First-principles data

According to PBE, Al3BN4 in P-43m has a polycrystalline shear modulus in the Voigt-Reuss-Hill approximation of 144.5 GPa, a VRH-averaged elastic modulus E of 356.1 GPa, an elastic modulus C11 of 343.4 GPa, an elastic modulus C12 of 160.4 GPa and an elastic modulus C44 of 196.3 GPa.
According to MS2, Ga4C in Pm-3m has an atomic volume of 16.0 Å^3/atom.
According to LDA, zinc-blende gallium arsenide in F-43m (uniaxial strain ε = +3% along [110]) has a ΔE vs. the undeformed cell of 6.883 meV per atom and a σ (uniaxial, tension positive) of 3.196 GPa.
At the PBE+D3(BJ) level, CdZn2S2Se in P3m1 (+2.4% biaxial strain in the (0001) plane) shows a calculated lowest direct band-gap energy E_dir of 1.013 eV.
According to PBEsol, Ga5Al3N8 in Cm (+0.75% uniaxial strain along [001]) has a conduction-band effective mass of 0.22 m_e.
In the lab, Ga0.75Al0.25N (alloy, P63mc) shows a band gap of 3.95 eV (film, 106 nm, 300 K, spectroscopic ellipsometry). According to optB88-vdW, ordered Ga0.75Al0.25N in Cm (using the In3AlN4 cell parameters) has a calculated lowest direct band-gap energy E_dir of 0.535 eV.
According to SevenNet-l3i5 (machine-learned potential), ordered Mg0.5CdHg0.5CuO3 in Cm has an E_form of -0.89 eV atom⁻¹.
At the PBE+D3(BJ) level, W3ZrS4Se4 in P3m1 shows a calculated electronic band gap of 0.00 eV.
At the PBE+D3 level, a two-dimensional structure of germanium carbide (GeC) (uniaxially strained by +1.6% along a shortest lattice vector, transverse dimensions unchanged) shows a ΔE vs. the undeformed cell of 5.551 meV per atom and a σ2D (uniaxial, tensile positive) of 2.412 N/m.
As measured, TaNO (C2/m) has a = 12.931, b = 3.874, c = 6.698 Å (powder X-ray diffraction, on the paper's own axes). At the PBEsol level, TaNO in C2/m (uniaxial strain ε = -1.6% along [100]) shows a cell length a of 12.85 Å, a b-axis length of 3.890 Å, a c-axis lattice parameter of 6.710 Å, a ρ of 8.751 g cm⁻³, an average nearest-neighbor distance of 1.945 Å and a d_min(O–first shell) of 1.913 Å.
According to PBEsol, TiTaCo2Al8 in Imm2 (+2% biaxial strain in the (001) plane) has a net magnetization of 0.04 μB per atom.
At the LDA level, alpha-cristobalite silica (under 10 GPa pressure) shows a hole eff. mass (directional harmonic avg.) of 1.587 m_e.
According to r2SCAN+SOC, CdHgSTe in P4/mmm (on the lattice of PbHgSTe) (remark: doubtful) has a DOS near EF (about ±0.2 eV) of 0.208 states/eV per atom and an average electron speed at the Fermi level of 8.498 10⁵ m/s.
According to LDA (VWN), Li2TaNbO6 in R-3 has a calculated lowest direct band-gap energy E_dir of 2.874 eV.
As measured, LaAlO3 (Pm-3m) has a volume of 11.11 Å³/atom (diffraction). According to PBE+D3, cubic lanthanum aluminate in Pm-3m has an atomic volume of 11.0 Å^3/atom.
At the PET-OMat-S (machine-learned potential) level, Ag2PdBr4 in P4/mmm shows an E_form of -0.36 eV atom⁻¹.
According to r²SCAN, a two-dimensional structure of palladium disulfide (PdS2) has a cell length a of 5.428 Å, a b-axis length of 5.538 Å, an average nearest-neighbor distance of 2.166 Å and a thickness between the outermost atoms of 1.275 Å.
According to LDA, Mo2S3Se in P3m1 has a calculated lowest direct band-gap energy E_dir of 1.341 eV.
At the PBEsol level, SrHg4S5 in R-3m shows a ρ of 8.073 g cm⁻³, an average nearest-neighbor distance of 2.767 Å, a cell length a of 3.975 Å, a c-axis lattice parameter of 47.35 Å and a mean distance between the mercury site and the 6 closest atoms of 2.756 Å.
At the PBE level, Ti5CN4 in I4/m ((001)-plane biaxial strain: +1.6%) shows an atomic volume of 9.9 Å^3/atom.
According to PBE, HgZn7Se4S4 in Pm (+1% biaxial strain in the (001) plane) has a maximum distance from Se to its first-shell neighbors of 2.663 Å and a lattice strain perpendicular to the (001) planes of -0.597 %.
According to PBEsol, VNbSi2 in Pmmm (using the ZrNbSi2 cell parameters) has an average nearest-neighbor distance of 2.657 Å and a mean distance between the vanadium site and the 12 closest atoms of 2.882 Å.
At the SevenNet-0 (machine-learned potential) level, In3BN4 in Pm (remark: without LO-TO splitting) shows a maximum zone-center phonon frequency (no LO-TO splitting) of 873 1/cm.
At the rev-vdW-DF2 level, ScGe2SbTe5 in P3m1 (remark: doubtful) shows a conduction-band effective mass of 0.26 m_e.
According to PBEsol, ordered CdSe0.5Te0.5 in R3m ((0001)-plane biaxial strain: +1%) has a calculated electronic band gap of 0.19 eV.
At the PBEsol level, InH2F in P4/mmm shows an atomic volume of 15.3 Å^3/atom.
At the MACE-MPA-0 (machine-learned potential) level, InLiO in P4/mmm shows an E_form of -1.23 eV atom⁻¹.
According to MACE-MPA-0+D3(BJ) (machine-learned potential), TiSn3S3Se5 in P3m1 has an elastic modulus C44 of 8.51 GPa and a VRH Poisson's ratio of 0.252.
According to PET-OMat-S (machine-learned potential), ordered In0.5Ga0.5As in R-3m ((0001)-plane biaxial strain: -0.8%) has a ΔE vs. the undeformed cell of 0.480 meV per atom and an average in-plane stress (tensile positive) of -0.441 GPa.
According to PBEsol, YIn4N5 in I4/m (-1.5% biaxial strain in the (001) plane) has an atomic volume of 12.7 Å^3/atom.
At the r2SCAN+rVV10 level, W2NbMoGe2Si6 in Pm ((001)-plane biaxial strain: -1%) shows a DOS near EF (about ±0.4 eV) of 0.210 states/eV per atom.
According to PBE, ordered LiCd0.5Zn0.5P in R3m has a conduction-band effective mass of 0.10 m_e.